Simulation summary

r²SCAN+rVV10 run on Ta12Os4PdSe2 in I4/mmm, tetragonal finished: density = 16.18 g/cm3, formation energy ΔEcp relative to the most competing phases = 167 meV/atom, crystal binding energy relative to isolated atoms = 7.90 eV per atom, D(EF) = 0.85 per eV per atom
r²SCAN+U run on MnAuF6 in P-1, triclinic finished: maximum local moment m_max = 3.17 μB, μ0M = 0.00 T, energy advantage of parallel spin alignment over the best alternative arrangement = -6 meV per magnetic atom
r²SCAN+D4 run on Si2NH7 in P2_1, monoclinic finished: calculated smallest valence-to-conduction band separation at the same k-point = 5.09 eV
DFT-PBE run on α-CaAlF5 in C2/c finished: cell volume per atom = 14 Å3/atom [measured: volume = 13.09 Å³/atom (diffraction)]